Calculated properties

orthorhombic ordered Zr₀.₇₅Ti₀.₂₅Se₂ in #65, ε_[010] = +3%, uniaxial; PBEsol; energy relative to the unstrained cell: 8.875 meV/atom; uniaxial stress, positive in tension: 3.783 GPa
Fe7Al in I4/mmm; MACE-MPA-0 (machine-learned potential); formation energy: -0.10 eV per atom
tetragonal Cu2 Ge1 P1 Y1 in #107; r²SCAN+rVV10; density of states within about 0.2 eV of the Fermi level: 0.442 states/eV per atom
tetragonal Be1 F4 K2 in #121; optB88-vdW; mean electron effective mass: 0.64 electron masses
hexagonal Ge1 Pt2 Si2 in #194; MACE-MPA-0 (machine-learned potential); formation energy: -0.54 eV per atom
rhombohedral Cu2 Pt3 in #166; LDA (remark: doubtful: it includes the strain energy of another functional's geometry); formation energy: -0.03 eV per atom
orthorhombic Bi1 Cu3 in #59, lattice parameters set to Cu₃Sn values; r²SCAN; density of states within about 0.2 eV of the Fermi level: 0.262 states/eV per atom
SrTlO3 in Pm-3m, on the lattice of BaTlO3; r²SCAN; density of states within about 0.2 eV of the Fermi level: 0.294 states/eV per atom; shear modulus (Hill average): 45.11 GPa; Young's modulus (Hill average): 116.4 GPa; elastic constant C11: 179.1 GPa; elastic constant C12: 49.36 GPa; elastic constant C44: 35.25 GPa
monoclinic Hf4 N3 in #12, (001)-plane biaxial strain: -1%; r²SCAN; volume: 13.0 Å³ per atom
W2HfS5Te in Cm; HLE17 (remark: doubtful); hole mass (harmonic mean over directions): 3.394 m_e
trigonal Au1 Pt2 Te6 in #162; r²SCAN; volume: 25.8 Å³ per atom
C10H20MgO12 in P-1, at 1 GPa; rVV10; volume: 8.2 Å³ per atom [experimental value: C10H20MgO12 (P-1) at ambient pressure: volume = 8.84 Å³/atom (296 K, diffraction)]
rhombohedral Sc1 Se3 Si1 in #148, +4.5% equibiaxial strain in (0001), other strain components zero; r²SCAN+D3(BJ); energy relative to the unstrained cell: 37.27 meV/atom; mean in-plane stress, positive in tension: 5.141 GPa
orthorhombic ordered SrSe₀.₂₅Te₀.₇₅ in #65, ε_[100] = -2.4%, uniaxial; HSE06; computed band gap: 2.44 eV
orthorhombic Al8 As1 N7 in #42; PBEsol; shear modulus (Hill average): 97.10 GPa; Young's modulus (Hill average): 245.0 GPa; Poisson's ratio (Hill average): 0.262; Vickers hardness (empirical estimate): 14.66 GPa; longitudinal speed of sound in a polycrystal: 9.303 km/s
Nb5Mo4Fe in P4/mmm; r²SCAN; formation energy: -0.09 eV per atom
cubic Ba2 O6 Sn1 Ti1 in #225; HSEsol; computed band gap: 4.41 eV
tetragonal ordered Mg₀.₂₅Cd₀.₂₅Zn₀.₅O in #121; MACE-MPA-0 (machine-learned potential); shear modulus (Hill average): 33.45 GPa; Young's modulus (Hill average): 90.97 GPa; elastic constant C11: 133.9 GPa; elastic constant C12: 98.83 GPa; elastic constant C13: 95.97 GPa; elastic constant C33: 124.8 GPa
Fe2NiPd in P4/mmm; EAM (force field); lowest optical phonon at the zone centre (negative if imaginary): 139.8 cm⁻¹
tetragonal Au2 Zr3 in #139; r²SCAN; density: 10.75 g/cm³; mean distance to the nearest neighbour: 2.922 Å; lattice constant a: 3.500 Å; lattice constant c: 16.84 Å; mean distance from the Zr site to its 14 nearest neighbours: 3.241 Å
monoclinic ordered Sr₀.₅Ca₀.₅As₂O₄ in #8; r²SCAN+D3(BJ); onset of strong absorption (10 per μm): 4.149 eV; reflectance at 589 nm: 11.78 %; refractive index at 589 nm: 2.045; extinction coefficient at 589 nm: 0.000; refractive index at 193 nm: 2.200; extinction coefficient at 193 nm: 1.019
cubic Co1 Cr3 in #223, [001] axis strained by +1.6%, remaining dimensions unchanged; LDA; density of states within about 0.2 eV of the Fermi level: 1.637 states/eV per atom; spin polarisation near the Fermi level: -4.12 %; largest spin moment on one atom: 0.411 μB
monoclinic C₈H₈BrNO₂ in #4, +2.25% [100]/[010] shear strain; DD-r²SCANH; computed band gap: 4.85 eV
MgH12TeO9 in R3; r²SCAN; shear modulus (Hill average): 14.17 GPa; Young's modulus (Hill average): 37.73 GPa; elastic constant C11: 77.90 GPa; elastic constant C12: 41.32 GPa; elastic constant C13: 20.48 GPa
rhombohedral Mg1 O1 P1 Pr1 in #166; MACE-MPA-0 (machine-learned potential); shear modulus (Hill average): 47.83 GPa; Young's modulus (Hill average): 122.2 GPa; elastic constant C11: 138.3 GPa; elastic constant C12: 66.10 GPa; elastic constant C13: 57.94 GPa; elastic constant C33: 191.2 GPa
V4RhPt in F-43m; SCAN (remark: doubtful: it includes the strain energy of another functional's geometry); formation energy: -0.37 eV per atom
monoclinic Pb7 Se4 Sn1 Te4 in #6, (010)-plane biaxial strain: -1.6%; HSE06; computed smallest direct gap: 0.616 eV
cubic Ir7 Sn1 in #225; MVS; density of states within about 0.2 eV of the Fermi level: 0.647 states/eV per atom
orthorhombic SiS₂, (010)-plane biaxial strain: -3%; PBEsol+D3 (remark: doubtful: it relaxed to a cell whose proportions differ from the given one's by over 8%); energy relative to the unstrained cell: 8.850 meV/atom; mean in-plane stress, positive in tension: -1.961 GPa
tetragonal Ba4 Br10 Pb1 in #87; AM05; computed band gap: 3.84 eV
orthorhombic Ca1 Ru1 Si3 in #65; PBEsol; bulk modulus: 107 GPa
Zn4SeTe2S in Cm, +0.8% uniaxial strain along [001]; PBEsol; volume: 24.3 Å³ per atom